First-principles data

## TaSi6C7 [R3m]
GGA-PBE results
calculated band gap Eg: 0.00 eV

## CdSb [Pbca], biaxial ε∥ = +1.5%, (001) plane
GGA-PBE results
calculated band gap Eg: 0.00 eV
experiment: unstrained CdSb (Pbca): band gap = 0.46 eV

## Ag3ClBr2 [P-3m1]
r²SCAN results
calculated band gap Eg: 1.31 eV

## SnCuO2, two-dimensional crystal
revPBE+D3(BJ)+U results
calculated band gap Eg: 0.00 eV